C6H5NO7PbS (P-1): theory against experiment

Volume
- calculated, r²SCAN+rVV10: 10.8 Å³/atom
- expt.: 11.38 Å³/atom (295 K, diffraction)